First-principles data

r2SCAN meta-GGA predicts that TiCo4Ga5 [P4/mmm] has a largest spin moment within a sphere of 0.84 μB. r²SCAN+U+rVV10 predicts that Cl4CsMnTl [P2_1/m] has a largest spin moment within a sphere of 4.28 μB. r²SCAN+U predicts that MgNi2O6W [R3] has a largest spin moment within a sphere of 1.67 μB. r2SCAN meta-GGA predicts that PtTi4Zn3 [Pmma] has a largest spin moment within a sphere of 0.74 μB and a best other order less best altermagnet of -32 meV per magnetic atom. r²SCAN+U predicts that F4K2MnO3P [P2_1/c] has a largest spin moment within a sphere of 3.28 μB, a mean spin splitting in the top 1 eV of filled states of 0.001 eV, a mean spin splitting in the bottom 1 eV of empty states of 0.00 eV and a best other order less best altermagnet of 0.0 meV per magnetic atom. r2SCAN meta-GGA predicts that AuPd2V [Cmcm] has a largest spin moment within a sphere of 2.05 μB. r2SCAN meta-GGA predicts that Co2ZnZr2 [Immm] has a largest spin moment within a sphere of 0.93 μB. r2SCAN meta-GGA predicts that Y4CoPd3 [P4/mmm] has a largest spin moment within a sphere of 1.56 μB. r2SCAN meta-GGA gives CoNa3O2 [P4_2/mnm] a largest spin moment within a sphere of 1.68 μB and a best other order less best altermagnet of -36 meV per magnetic atom. r2SCAN meta-GGA gives FeIr2Rh5 [I4/mmm] a largest spin moment within a sphere of 3.39 μB. r²SCAN+U gives CoMgO7P2 [C2] a largest spin moment within a sphere of 2.64 μB. r²SCAN+rVV10 gives Ag2K2PuSe4 [C2/m] a largest spin moment within a sphere of 4.33 μB. In experiments on BaGe2Mn2 (I4/mmm), the ordered moment is 3.6 μB (for Mn, 2 K, neutron diffraction). r2SCAN meta-GGA predicts that BaGe2Mn2 [I4/mmm] has a largest spin moment within a sphere of 3.92 μB. r²SCAN+rVV10 predicts that Cs2OsCl5F [I4mm] has a largest spin moment within a sphere of 0.92 μB. r2SCAN meta-GGA predicts that Al2C2Cr3Ta [P3m1] has a largest spin moment within a sphere of 1.53 μB. r²SCAN+rVV10 predicts that vacancy-ordered double perovskite Cl6Cs2Tc [Fm-3m] has a largest spin moment within a sphere of 2.07 μB.